DFT results

With DFT (PBEsol), we obtain for antiperovskite Ca3NBi (Pm-3m, no. 221) a volume of 23 Å³ per atom. As measured, it has a volume of 23.36 Å³/atom (diffraction). With DFT (PBEsol), we obtain for monoclinic ordered Sn0.5Si0.5O2 (C2, no. 5) (-0.75% [010] uniaxial strain) (remark: doubtful) a hole mass (harmonic mean over directions) of 6.364 m_e. Calculations on cubic PbIn2 (Fd-3m, no. 227) with PET-OMat-S (machine-learned potential) yield a bulk modulus of 33 GPa. Calculations on tetragonal GaTiLa2O6 (P4/mmm, no. 123) (lattice parameters set to La2TiScO6 values) with DFT (PBE) yield a magnetic moment of 0.1 μB per atom. With DFT (r2SCAN), we obtain for orthorhombic TiZr2HfO8 (Pmm2, no. 25) a calculated smallest direct gap of 2.659 eV. With DFT (LDA), we obtain for tetragonal NbTaNa2O6 (P4/m, no. 83) a hole mass (harmonic mean over directions) of 1.655 m_e. Calculations on tetragonal Hf2CaSrO6 (P4/mmm, no. 123) with DFT (PBE) yield a lowest optical phonon at the zone centre (negative if imaginary) of -136.7 cm⁻¹. Calculations on monoclinic MoVZrSi6 (P2, no. 3) with DFT (PBE) yield a formation energy of -0.4 eV per atom. With WC, we obtain for an atomically thin sheet of Sb3GaSe4Te2 (biaxial in-plane strain ε = +6%) (remark: doubtful) an electron affinity of 4.7 eV. Calculations on orthorhombic GaAlSbBi (Pmm2, no. 25) with PET-MAD-S 1.6 (machine-learned potential) (remark: without LO-TO splitting) yield a highest zone-center phonon of 312 cm⁻¹. Calculations on rhombohedral Fe3InO6 (R3, no. 146) with r²SCAN+rVV10 yield a largest spin moment on one atom of 4.036 μB. With SevenNet-l3i5 (machine-learned potential), we obtain for tetragonal Ni3Co3Sb2 (P4mm, no. 99) (uniaxial [100] strain of +1%, laterally clamped) an energy relative to the unstrained cell of 0.942 meV/atom and a uniaxial stress, positive in tension of 2.322 GPa. With DFT (PBEsol), we obtain for Sn2Si3 (Cm) (+2% biaxial strain in the (001) plane) (remark: without LO-TO splitting) a highest zone-center phonon of 452 cm⁻¹. Calculations on orthorhombic Sn2Au5Pd (Pmm2, no. 25) with rSCAN yield a density of states within about 0.2 eV of the Fermi level of 0.279 states/eV per atom. Calculations on rhombohedral RuMgAs2 (R3m, no. 160) with PW91 (remark: doubtful: it includes the strain energy of another functional's geometry) yield a formation energy of 0.0 eV per atom. With DFT (PBE), we obtain for monoclinic AlInSc4N6 (C2/m, no. 12) (-2% [001] uniaxial strain) a calculated smallest direct gap of 1.068 eV.